Simulation summary

With r²SCAN, we obtain for hexagonal Cr₅Ta (P6/mmm) an average volume per atom of 13.1 Å3/atom.
With vdW-DF-C09, we obtain for monoclinic PtNiTe₄ (P2/m) an average volume per atom of 23.8 Å3/atom.
Calculations on orthorhombic K₄Be₄AsP₃ (Imm2) with LDA yield an average volume per atom of 20.1 Å3/atom.
With PET-MAD-S 1.6 (machine-learned potential), we obtain for PdF4 (I41md) an average volume per atom of 12.7 Å3/atom. In the lab, PdF4 (Fdd2) shows a volume of 12.57 Å³/atom (diffraction).
With r²SCAN, we obtain for Be2Cd3Se2Te3 (Imm2) (at 2 GPa) an average volume per atom of 26.4 Å3/atom.
Calculations on trigonal Pd₃MgCu₂ (P3̄m1) with EAM (force field) (remark: doubtful: it relaxed to a cell whose proportions differ from the given one's by over 8%) yield an average volume per atom of 14.9 Å3/atom.
Calculations on rhombohedral Au₂Cu₃ (R3̄m) with MACE-MPA-0 (machine-learned potential) yield an average volume per atom of 15.4 Å3/atom.
Calculations on MgCdSeTe (I212121) with PBEsol yield an average volume per atom of 30.3 Å3/atom.
Calculations on cubic MgScIrRh (F4̄3m) with mBEEF yield an average volume per atom of 15.5 Å3/atom.
With r²SCAN, we obtain for orthorhombic In₄NP₃ (Pmm2) an average volume per atom of 22.8 Å3/atom.
With r²SCAN, we obtain for Nb3Mo2Co (P4/mmm) an average volume per atom of 15.9 Å3/atom.
Calculations on tetragonal K₂TeCl₄ (I4/mmm) with LAK yield an average volume per atom of 30.3 Å3/atom.
With PBEsol+D3(BJ), we obtain for Al2TeSe4 (I4/m) (-1% uniaxial strain along [110]) an average volume per atom of 23.1 Å3/atom.
With r²SCAN, we obtain for hexagonal Mg₄TeSe₃ (P6₃mc) an average volume per atom of 27.9 Å3/atom.
Calculations on GaAl2BP4 (R3m) with r²SCAN yield an average volume per atom of 18.3 Å3/atom.
Calculations on KNa2ZnH5 (Immm) (-1.5% biaxial strain in the (001) plane) with PBEsol yield an average volume per atom of 12.4 Å3/atom.